Computed values

Task: estimate the PBE+D3(BJ) result for N substituting for O in spinel ZnGa2O4 in Fd-3m (12.5% N).
Answer: theoretical widest band gap in the vicinity of the Fermi level 1.584 eV and theoretical E_LUMO − E_HOMO 0.000 eV

Task: estimate the r2SCAN meta-GGA result for Si6C5Ge in Pmm2.
Answer: near-Fermi-level density of states (DOS, window half-width ≈ 0.4 eV) 0.067 states/eV per atom

Q: What does PET-MAD-S 1.6 (machine-learned potential) give for the (100) surface of PtPdGeSi in Pmn21 (3.6 Å film)?
A: The γ_surf is 1.05 J/m2.

Q: What does GGA-PBEsol give for the Sn3SeTe2(10-10) surface in P-3m1 (slab thickness = 7.6 Å)?
A: The conduction band minimum below the vacuum level is 4.43 eV.

Q: What does GGA-PBE give for the (110) surface of chalcopyrite CuAlSe2 in I-42d (6.0 Å film)?
A: The conduction band minimum below the vacuum level is 4.74 eV.

Q: What does PBE0@PBE give for an atomically thin sheet of BiSbBr6 in R3 (3L)?
A: The ionization potential (IP) is 7.54 eV.

Q: What does GGA-PBE give for the TaN(10-10) surface in P6_3/mmc (slab thickness = 10.1 Å)?
A: The near-Fermi-level density of states (DOS, window half-width ≈ 0.2 eV) is 0.300 states/eV per atom.

Task: estimate the GGA-PBE result for the (100) facet of cassiterite (SnO2) (slab thickness = 7.2 Å).
Answer: conduction band minimum below the vacuum level 6.38 eV
Experimentally, SnO2 (P42/mnm) has an electron affinity of 4.8 eV.

Q: What does GGA-PBEsol give for the (010) surface of Al2PAs in Cm (7.9 Å film)?
A: The theoretical lowest direct bandgap is 1.458 eV.

Task: estimate the rev-vdW-DF2 result for a sheet of 2H-WTe2 in P63/mmc (2 layers).
Answer: ionization potential (IP) 4.86 eV

Task: estimate the PET-OMat-S (machine-learned potential) result for a neutral lanthanum-on-iron antisite in FeLaSi in P4/nmm (supercell size: 24 atoms, reference: pure elements).
Answer: defect formation enthalpy ΔH_f 3.59 eV

Task: estimate the GGA-PBEsol result for the neutral nitrogen vacancy (site 1 of 4) in α-Si3N4 (28 atoms per supercell).
Answer: average outward movement of the atoms coordinating the defect site -0.053 Å and maximum atomic displacement in the host lattice 0.200 Å

Task: estimate the WC result for Ti3NbC4 in R-3m.
Answer: near-Fermi-level density of states (DOS, window half-width ≈ 0.4 eV) 0.250 states/eV per atom

Q: What does SevenNet-l3i5 (machine-learned potential) give for the (110) surface of BeO in P42/mnm (8.2 Å film) (remark: doubtful: the cell's symmetry or starting geometry may have kept it from a lower structure)?
A: The γ_surf is 3.50 J/m2.

Q: What does DFT-LDA give for the Mo2W2Ta(100) surface in C2/m (slab thickness = 19.4 Å) (remark: doubtful: it includes the strain energy of another functional's geometry)?
A: The γ_surf is 4.03 J/m2.

Task: estimate the r2SCAN meta-GGA result for the (001) surface of ZrTi4N5 in Immm (15.2 Å film).
Answer: vacuum work function 2.87 eV

Q: What does GGA-PBE give for the (110) surface of Ti2Nb5 in C2/m (9.0 Å film)?
A: The γ_surf is 2.14 J/m2.

Q: What does HSE06@PBE give for an atomically thin sheet of ordered GaTe0.5Se0.5 in P-3m1 (3L)?
A: The theoretical E_g is 1.30 eV.
As measured, GaTe0.5Se0.5 (alloy, monoclinic, C2/m) has a band gap of 1.8 eV (nanostructure, photoluminescence).

Task: estimate the SevenNet-l3i5 (machine-learned potential) result for SnGe2Te3 in Cm.
Answer: cell volume per atom 30.3 Å3/atom

Q: What does GGA-PBE give for the CaC2-type BaO2(001) surface (slab thickness = 3.5 Å)?
A: The conduction band minimum below the vacuum level is 1.48 eV.

Q: What does GGA-PBE give for the m-ZrLi2O3(010) surface (slab thickness = 9.1 Å)?
A: The theoretical lowest direct bandgap is 3.149 eV.
In the lab, bulk ZrLi2O3 (C2/c) shows a smallest direct gap of 5.5 eV (powder, UV-vis diffuse reflectance).

Q: What does WC give for the Al3Cu(111) surface in Pm-3m (slab thickness = 9.0 Å) (remark: doubtful: it includes the strain energy of another functional's geometry)?
A: The γ_surf is 0.86 J/m2.

Q: What does HSE06@PBE give for the (10-10) surface of NaLi2H3 in P-3m1 (5.3 Å film)?
A: The ionization potential (IP) is 5.40 eV.

Q: What does r2SCAN meta-GGA give for the BiNbLi2O6(11-20) surface in R-3 (slab thickness = 5.2 Å)?
A: The conduction band minimum below the vacuum level is 5.35 eV.